Al₅Hf₃B (R32) by r²SCAN => theoretical band gap 0.00 eV
InScRbCsO₄ (P2/m) by HSE => theoretical band gap 4.27 eV
ZrNbSi (Ima2), on the lattice of ZrWSi by PBEsol+DMFT => theoretical band gap 0.00 eV
RuSi (Pnma) by optB88-vdW => theoretical band gap 0.00 eV [experiment: RuSi (P213): band gap 0.31 eV (activated resistivity)]
TaCs₃Se₂Po₂ (Fmm2) by GGA-PBEsol => theoretical band gap 1.64 eV
AlB₂N₃ (P4̄m2), +1.5% biaxial strain in the (001) plane by HSE => theoretical band gap 3.61 eV
Ga₃AuMg₂ (Pmm2) by HSE12+SOC => theoretical band gap 0.00 eV
GaAlNa₂S₄ (I4̄) by DD-RSH-CAM => theoretical band gap 5.22 eV
PbSn₂GeSe₂Te₂ (Pm) by B3LYP => theoretical band gap 0.89 eV
TaZrC (R3m) by HSE => theoretical band gap 0.00 eV
ZrS₂ (R3̄m) by r2SCAN+D3(BJ) => theoretical band gap 1.09 eV [experiment: ZrS2 (phase not stated): band gap 1.68 eV (indirect)]
Mg2Zn4Se3Te3 (P3m1) by PBE0 => theoretical band gap 2.24 eV
Al5P2AsSb2 (R3m) by optB88-vdW => theoretical band gap 0.43 eV
La₂SrS₂H₄ (I4/mmm) by M06-2X => theoretical band gap 4.11 eV
Sn₃Fe₂Si (I4mm) by PBEsol+DMFT => theoretical band gap 0.00 eV
Hg3SSe2 (P3m1), at 2 GPa by HISS => theoretical band gap 0.38 eV
TiPdGe (F-43m), +1.5% biaxial strain in the (110) plane, other dimensions held by LDA => theoretical band gap 0.64 eV
MgPbSeTe (R3m), on the lattice of PbCdSeTe by r2SCAN0 => theoretical band gap 1.78 eV
Fe₃Y₂LaSi₆ (C2/m) by HSE => theoretical band gap 0.00 eV
In3Ga3Sb2P4 (Cm), -1.6% biaxial strain in the (001) plane by HSE => theoretical band gap 0.75 eV
Cu₃Ba₂S₅ (Cmmm) by HSE => theoretical band gap 0.00 eV
RuLaSr₂O₆ (R3̄) by rSCAN (remark: not the ground state) => theoretical band gap 1.03 eV
NiAsTe (Pmn2₁) by HISS => theoretical band gap 0.00 eV
LuSi₂NbO₈ (I4̄) by DSH+SOC => theoretical band gap 5.33 eV